DFT results

WO3 in P4/nmm, +1.6% biaxial strain in the (001) plane
functional: PET-MAD-S 1.6 (machine-learned potential)
remark: without LO-TO splitting
highest phonon wavenumber at q = 0 (without LO–TO splitting): 965 cm-1

InSbS4 in Cmmm
functional: PBEsol
remark: without LO-TO splitting
highest phonon wavenumber at q = 0 (without LO–TO splitting): 346 cm-1

potassium triselenide (K2Se3) in Cmc2_1, (010) in-plane biaxial strain of -3%
functional: CHGNet 0.3.0 (machine-learned potential)
remark: doubtful: it relaxed to a cell whose proportions differ from the given one's by over 8%; without LO-TO splitting
highest phonon wavenumber at q = 0 (without LO–TO splitting): 168 cm-1

NaIn5S8 in F-43m
functional: PET-MAD-S 1.6 (machine-learned potential)
remark: without LO-TO splitting
highest phonon wavenumber at q = 0 (without LO–TO splitting): 362 cm-1

hexagonal indium nitride
functional: revPBE
remark: without LO-TO splitting
highest phonon wavenumber at q = 0 (without LO–TO splitting): 519 cm-1
experimental value: InN (F-43m): highest zone-centre phonon = 457 cm⁻¹ (film, Raman scattering)

PtP2 in C2/c
functional: PBE
remark: without LO-TO splitting
highest phonon wavenumber at q = 0 (without LO–TO splitting): 475 cm-1

GeSb2Se4 in I-4m2
functional: PET-OMat-S (machine-learned potential)
remark: without LO-TO splitting
highest phonon wavenumber at q = 0 (without LO–TO splitting): 138 cm-1

AlBN2 in R3m, uniaxial strain ∥ [0001]: +1%, transverse dimensions constant
functional: PBEsol
remark: without LO-TO splitting
highest phonon wavenumber at q = 0 (without LO–TO splitting): 1001 cm-1

MoAg3 in Fm-3m
functional: MACE-MPA-0 (machine-learned potential)
remark: not the ground state; without LO-TO splitting
highest phonon wavenumber at q = 0 (without LO–TO splitting): 153 cm-1

B2NP in P-4m2
functional: MACE-MPA-0 (machine-learned potential)
remark: doubtful: it relaxed to a cell whose proportions differ from the given one's by over 8%; without LO-TO splitting
highest phonon wavenumber at q = 0 (without LO–TO splitting): 607 cm-1

sulfur (S) in P3_121, (11-20) in-plane biaxial strain of +0.8%
functional: PET-OMat-S+D3(BJ) (machine-learned potential)
remark: without LO-TO splitting
highest phonon wavenumber at q = 0 (without LO–TO splitting): 454 cm-1
experimental value: unstrained S (Fddd): highest zone-centre phonon = 477 cm⁻¹ (the highest of the modes with A_g symmetry, below 20 K, by vibrational spectroscopy)

MoW2Se9 in Cmmm
functional: PET-OMAD-S (machine-learned potential)
remark: without LO-TO splitting
highest phonon wavenumber at q = 0 (without LO–TO splitting): 264 cm-1

trigonal tellurium
functional: PBE+D3(BJ)+SOC
remark: without LO-TO splitting
highest phonon wavenumber at q = 0 (without LO–TO splitting): 125 cm-1
experimental value: highest zone-centre phonon = 142 cm⁻¹ (Raman)

WVN2 in P4/mmm
functional: SevenNet-l3i5 (machine-learned potential)
remark: without LO-TO splitting
highest phonon wavenumber at q = 0 (without LO–TO splitting): 477 cm-1

LaScAl2O6 in P21/c
functional: SevenNet-0+D3(BJ) (machine-learned potential)
remark: without LO-TO splitting
highest phonon wavenumber at q = 0 (without LO–TO splitting): 844 cm-1

AlB2-type VB2 in P6/mmm
functional: PET-OMat-S (machine-learned potential)
remark: without LO-TO splitting
highest phonon wavenumber at q = 0 (without LO–TO splitting): 912 cm-1